| Compound | Symmetry | System | Functional | Remark | Result | expt. |
|---|---|---|---|---|---|---|
| Ni6PdCo | P4/mmm, #123 | - | r2SCAN meta-GGA | - | calculated electronic band gap 0.00 eV | - |
| BNH5Cl | Cmc2_1, #36 | - | HSE06+D3 | - | mean atomic volume 10.0 Å3/atom | volume 10.29 Å³/atom (150 K, diffraction) |
| Ga5N2P2Sb | R3m | - | DFT (PBEsol) | doubtful | electronic DOS in a window of about ±0.2 eV centered on the Fermi energy 0.209 states/eV per atom | - |
| SrPtBr6 | R-3, #148 | - | PET-OMat-S (machine-learned potential) | - | compression modulus 18 GPa | - |
| C4H7BrINS2 | Cc | at 6 GPa | rVV10 | doubtful: the cell isn't fully relaxed | mean atomic volume 11.3 Å3/atom | C4H7BrINS2 (Cc) at ambient pressure: volume 14.56 Å³/atom (293 K, diffraction) |
| ordered PbTe0.75Se0.25 | Pm-3m, #221 | - | MACE-MPA-0 (machine-learned potential) | - | mean atomic volume 34.3 Å3/atom | - |
| C9H5N | P-1, #2 | - | r2SCAN+D3(BJ) | doubtful | electron effective mass m* 2.09 mₑ | - |
| Nb2N (niobium subnitride) | P4_2/mnm, #136 | - | RPA@r2SCAN | - | formation energy from the elements -0.87 eV atom⁻¹ | Nb2N (phase not stated): formation enthalpy -248.6 kJ/mol (298 K) |
| C6H5I2N | P212121 | - | r2SCAN+D3(BJ) | - | mean atomic volume 14.4 Å3/atom | volume 14.58 Å³/atom (200 K, diffraction) |
| Ga4AlBAs6 | P3m1, #156 | - | PET-OMat-S (machine-learned potential) | without LO-TO splitting | ω_max(Γ) 607 cm^-1 | - |
| La6UO12 | R-3, #148 | +0.5% (0001) biaxial strain | r2SCAN meta-GGA | - | calculated electronic band gap 2.22 eV | - |
| Bi7SbSe12 | Pm, #6 | - | r2SCAN+D3(BJ) | - | electron effective mass m* 0.41 mₑ | - |